DFT results

* sphene (calcium titanium silicate) in C2/c, No. 15, at 300 K: r²SCAN median mean free path of heat-carrying phonons 3.5 nm, median v<sub>g</sub> of heat-carrying phonons 3.5 km/s, median relaxation time τ of the heat carriers 1.2 ps
* A15 Nb<sub>3</sub>Si: r²SCAN ħΩ_p 4.1 eV, root-mean-square Fermi velocity 0.30 ×10⁶ m/s, logarithmic moment ω<sub>ln</sub> of the Eliashberg function 17 meV, ħω̄_2 19 meV, λ⟨ω²⟩ 620 meV², phonon energy at which the cumulative electron-phonon coupling λ(ω) reaches half its total 17 meV
* CeCrOS<sub>2</sub> in C2/m, No. 12: r²SCAN theoretical band-gap energy 0.00 eV
* AgAl<sub>5</sub>S<sub>8</sub> in F-43m, No. 216, at 300 K: r²SCAN third-order force as a percentage of the second-order force for classical thermal displacements 16, percentage contribution of four-phonon processes to the scattering of heat-carrying phonons 8, Wigner coherence term as a percentage of total κ<sub>L</sub> 13
* ScGaO<sub>3</sub> in P6<sub>3</sub>cm, No. 185: r²SCAN nearest-neighbour Ga–O distance 1.90 angstrom, nearest-neighbour Sc–O distance 2.13 angstrom
* hexagonal gadolinium oxysulfide, at 300 K: r²SCAN intragrain lattice thermal conductivity along a for a grain size of 100 nm 9.3 W/(m K), intragrain lattice thermal conductivity along b for a grain size of 100 nm 9.3 W/(m K), lattice thermal conductivity along the c axis within a single 100 nm grain 4.8 W/(m K)
* Ta<sub>3</sub>W(PO<sub>4</sub>)<sub>6</sub> in R3, No. 146: r2SCAN+U and HSE06 static k value 9.0
* C15 YFe<sub>2</sub>: r²SCAN frequency of the most intense Raman mode 181 cm⁻¹
* SrV<sub>3</sub>O<sub>7</sub> in Pnma, No. 62: r2SCAN+U mean linear CTE at 300 K 8.5 ppm/°C, fully quasi-harmonic thermal expansion coefficient at 300 K 8.0 ppm/°C, thermodynamic Gruneisen parameter (300 K) 0.24, (∂P/∂T)_V at 300 K 0.53 MPa/K, ΔV<sub>ZP</sub>/V<sub>static</sub> 0.86 % of volume, V(300 K) 13.90 Å^3/atom [experiment: SrV3O7 (Pmmn): volume = 13.40 Å³/atom (187 K, diffraction)]
* Pb<sub>2</sub>Mn<sub>2</sub>CrO<sub>9</sub> in P-1, No. 2: r2SCAN+U and HSE06 electronic part of the relative permittivity (ε<sub>el</sub>) 5.51, ionic contribution to the dielectric constant 18.7, refractive index n 2.35, birefringence 0.230, normal-incidence reflectance below the band gap 0.162, electronic polarisability 26.3 Å³ per formula unit
* CaMg2Al2N4 in Cm: r²SCAN (remark: signs depend on the cell's orientation) piezo coefficient d31 5.4 pC/N, piezo coefficient d32 -2.2 pC/N, piezo coefficient d33 -5.1 pC/N, piezo coefficient d35 -8.5 pC/N
* Bi<sub>3</sub>AsTe<sub>3</sub> in P2<sub>1</sub>/m, No. 11: HSE06 + SOC equilibrium electron-hole pair density of the undoped crystal at 300 K 3.2e+19 per cm³, equilibrium electron-hole pair density of the undoped crystal at 600 K 8.9e+19 per cm³, equilibrium electron-hole pair density of the undoped crystal at 900 K 1.8e+20 per cm³
* Ba<sub>2</sub>MgReN<sub>4</sub> in P2<sub>1</sub>/m, No. 11, at 600 K: r²SCAN frequency ω at which the normalized cumulative κ<sub>L</sub> of 100 nm grains reaches 50% 54 cm⁻¹, frequency ω at which the normalized cumulative κ<sub>L</sub> of 100 nm grains reaches 90% 147 cm⁻¹
* Cu<sub>2</sub>B<sub>2</sub>Se<sub>3</sub>S in C2, No. 5, at 600 K: r²SCAN phonon thermal conductivity (κ<sub>ph</sub>) 3.3 W/(m K), isotopically pure lattice thermal conductivity 3.4 W/(m K), lattice contribution to the thermal conductivity with 100 nm grains 2.1 W/(m K), lattice thermal diffusivity 1.4 mm²/s, isochoric volumetric heat capacity 2.44 MJ/(m³ K), specific-heat-weighted anharmonic phonon linewidth in percent of frequency 3.7
* Ag<sub>2</sub>GaAlS<sub>4</sub> in I-4, No. 82, electron carriers: HSE06 + SOC Seebeck coefficient S at T = 300 K and doping concentration 1e+18 cm⁻³ -301 uV/K, Seebeck coefficient S at T = 300 K and doping concentration 1e+19 cm⁻³ -126 uV/K, Seebeck coefficient S at T = 300 K and doping concentration 1e+20 cm⁻³ -33 uV/K
* Ba3Bi2O6 in I4/mmm, holes: r2SCAN + SOC (remark: The undoped crystal's own electrons and holes change the coefficient by 10 μV/K or more up to 10¹⁸ per cm³ at 600 K and up to 10¹⁹ at 900 K, and the second set's often at heavier doping and lower temperature too. Those values hang on the gap, and on giving electrons and holes the same relaxation time. r2SCAN usually makes a gap too narrow. HSE06 gives these bands a gap of 1.01 eV) Seebeck coefficient S at T = 600 K and doping concentration 1e+18 cm⁻³ 478 uV/K, Seebeck coefficient S at T = 600 K and doping concentration 1e+19 cm⁻³ 303 uV/K, Seebeck coefficient S at T = 600 K and doping concentration 1e+20 cm⁻³ 111 uV/K